| Formula | Symmetry | System | Theory | Remark | Result | measured |
|---|---|---|---|---|---|---|
| In2AlBSb4 | Amm2, #38 | - | GGA-PBEsol | - | incompressibility 53 GPa | - |
| CuGa3P2Te2 | P-4m2, #115 | - | r2SCAN meta-GGA | - | density ρ 5.196 g/cm3; mean NN distance 2.448 Å; cell parameter a 4.030 Å; c-axis length 11.61 Å; average distance from the Ga site to its 4 nearest neighbors 2.472 Å | - |
| ordered Ga0.75Al0.25N | I-42m, #121 | -4.5% uniaxial strain along [001] | r2SCAN meta-GGA | - | mean transverse normal strain 1.665 % | - |
| In4SnO8 | C2/m, #12 | - | vdW-DF-C09 | doubtful: it includes the strain energy of another functional's geometry | formation enthalpy -1.61 eV atom⁻¹ | - |
| N | P6_3/mmc, #194 | +3% uniaxial strain along [11-20] | rev-vdW-DF2 | - | computed min. direct gap 6.944 eV | N2 (Pa-3): optical gap 8.5 eV (film, 6 K, VUV absorption) |
| BeCdZn2Se4 | Cm | - | mBJ | - | hole effective mass (harmonic mean over directions) 0.493 m_0 | - |
| sphalerite (ZnS) | - | - | PBEsol+D3(BJ) | - | V/N 18.7 Å3/atom | volume 19.84 Å³/atom (diffraction) |
| Al2GaSbAs2 | P1, #1 | - | HSE06 hybrid DFT | - | computed electronic band gap 1.52 eV | - |
| ordered Rb0.5Li0.5HI2 | I222, #23 | - | r2SCAN meta-GGA | - | V/N 34.8 Å3/atom | - |
| BaAgZnIn | R3m, #160 | - | r2SCAN+rVV10 | - | computed electronic band gap 0.00 eV | - |
| W2MoSnC4 | P3m1, #156 | - | r2SCAN meta-GGA | - | electronic density of states near the Fermi level (within about 0.2 eV) 0.348 states/eV per atom | - |
| ordered CdBeS1.5Se0.5 | Amm2, #38 | at 10 GPa | r2SCAN meta-GGA | without LO-TO splitting | ω_max(Γ) 606 cm-1 | - |
| infinite-layer CaCuO2 | - | -1.5% uniaxial strain along [110] | r2SCAN meta-GGA | - | electronic density of states near the Fermi level (within about 0.2 eV) 0.169 states/eV per atom; mean magnitude of the group velocity on the Fermi surface 6.898 10⁵ m/s; energy relative to the unstrained structure 2.765 meV per atom; axial stress under uniaxial loading (tensile positive) -5.116 GPa | - |
| Au2PdIn | I4/mmm, #139 | - | GGA-PBEsol | - | lowest zone-centre optic mode frequency (negative when imaginary) 59.94 cm-1; phonon resistivity ρph perpendicular to c at T = 300 K 8.277 μΩ·cm; ρph(300 K) along c 9.621 μΩ·cm; λep 0.406; average distance an electron travels between collisions at 300 K 11.16 nm | - |
| Cs2H2FI3 | Fmm2 | - | DFT-LDA | - | effective mass of electrons 0.36 m_0 | - |
| LaPd4In2 | I4/mmm, #139 | - | HSE06 hybrid DFT | doubtful: it includes the strain energy of another functional's geometry | formation enthalpy -0.89 eV atom⁻¹ | - |
| Y2H2SeS3 | Pm, #6 | - | r2SCAN+D3(BJ) | - | hole effective mass (harmonic mean over directions) 0.687 m_0; largest normal-mode wavenumber at the simulation cell's Brillouin-zone center 2644 cm-1; mixing enthalpy with respect to Pmn21 YHSe2 and Pmn21 YHS2 3.827 meV per atom | - |
| Mg2AgZn2Hg | C2/m, #12 | +2.25% biaxial strain in the (001) plane | GGA-PBEsol | - | V/N 18.5 Å3/atom | - |
| CaIn2PbIBr5 | P1, #1 | - | GGA-PBEsol | - | V/N 36.5 Å3/atom | - |
| AgAuZnGeSe4 | I-4, #82 | - | r2SCAN meta-GGA | - | largest normal-mode wavenumber at the simulation cell's Brillouin-zone center 253.9 cm-1 | - |
| LaCoP | I4_1md, #109 | - | DFT-LDA | - | formation enthalpy -1.09 eV atom⁻¹ | - |
| ordered Cs0.5K0.5MgSb0.25As0.75 | I4mm, #107 | -1.5% biaxial strain in the (001) plane | HSE06 hybrid DFT | - | V/N 30.7 Å3/atom | - |
| Sc5AlN6 | P2/m, #10 | - | DFT-LDA | - | V/N 10.4 Å3/atom | - |
| FrInSe2 | R-3m, #166 | - | GGA-PBEsol | - | V/N 30.5 Å3/atom | - |
| RbBrF2 | P63/mmc | +1% biaxial strain in the (0001) plane | revTPSS | - | energy relative to the unstrained structure -0.422 meV per atom; average of the two in-plane principal stresses (tension taken as positive) 0.163 GPa | - |
| Cd6Te5Se | P31m, #157 | - | WC | - | hole effective mass (harmonic mean over directions) 0.138 m_0 | - |
| ordered Ti0.5Zr0.5S1.5Se0.5 | Cm, #8 | - | r2SCAN meta-GGA | - | computed electronic band gap 0.48 eV | - |
| TiSiO4 | P2/c | - | GGA-PBEsol | - | V/N 8.9 Å3/atom | - |
| Nb3Ti3Ge2Si | P-62m, #189 | - | DFT-LDA | - | electronic density of states near the Fermi level (within about 0.2 eV) 0.764 states/eV per atom | - |
| TaPt2Ni | I4/mmm | - | SOGGA11 | - | V/N 14.9 Å3/atom | - |
| rhombohedral MoB2 | - | - | HSE06 hybrid DFT | - | computed electronic band gap 0.00 eV | MoB2 (phase not stated): band gap 0 eV (a metal, no gap) |
| Mg2HgZn2Te5 | R3m | at 2 GPa | MN12-SX | - | computed min. direct gap 1.550 eV | - |